Calculated properties

DFT-r2SCAN predicts that CaCdMg2Se4 [Cm] has a volume of 29 Å^3/atom.

PET-OMat-S (machine-learned potential) predicts that cubic PbVO3 [Pm-3m] has a volume of 12 Å^3/atom. As measured, PbVO3 (P4mm) has a volume of 13.45 Å³/atom (90 K, diffraction).

DFT-PBE gives AlN4Sc2Y [C2/m] ((100) in-plane biaxial strain of -2%) a volume of 11 Å^3/atom.

rev-vdW-DF2 predicts that ordered PbS0.5Se0.5 [Amm2] has a volume of 27 Å^3/atom.

PET-MAD-S 1.6 (machine-learned potential) gives ordered Ga0.5Al1.5O3 [Cm] ((100) in-plane biaxial strain of +1%) a volume of 10 Å^3/atom.

DFT-PBEsol predicts that NbO8Zr3 [P-4m2] (pressurized to 1.5 GPa) has a volume of 11 Å^3/atom.

SevenNet-l3i5 (machine-learned potential) predicts that ordered Ba0.5Sr0.5HfO3 [P4/mmm] (uniaxial [001] strain of -1%) has a volume of 14 Å^3/atom.

DFT-PBE gives GaO4P [I-4] a volume of 16 Å^3/atom. As measured, GaO4P (P3121) has a volume of 12.74 Å³/atom (293 K, diffraction).

DFT-PBEsol gives PtBi2 [P31m] a volume of 26 Å^3/atom. Experiment gives PtBi2 (Pa-3) a volume of 25.08 Å³/atom (diffraction).

GFN1-xTB (tight binding) predicts that 3R-MoSe2 [R3m] ((0001) in-plane biaxial strain of +1%) (remark: doubtful: it relaxed to a cell whose proportions differ from the given one's by over 8%) has a volume of 21 Å^3/atom.

PET-MAD-S 1.6 (machine-learned potential) gives GePbSi6 [P3m1] a volume of 23 Å^3/atom.

DFT-PBEsol gives AuLaSSe [Amm2] (pressurized to 1 GPa) a volume of 22 Å^3/atom.

DFT-PBEsol predicts that Co3NiSn2 [Amm2] has a volume of 13 Å^3/atom.

PET-OMat-S (machine-learned potential) gives B1 AlAs a volume of 19 Å^3/atom. Experimentally, AlAs (F-43m) has a volume of 22.67 Å³/atom (diffraction).

PET-OMAD-S (machine-learned potential) predicts that InGaAl2N4 [I-4] (at 5 GPa) has a volume of 11 Å^3/atom.

PET-OMat-S (machine-learned potential) gives K2NiF4-type La2NiO4 a volume of 15 Å^3/atom. When it is measured, the volume is 13.61 Å³/atom (diffraction).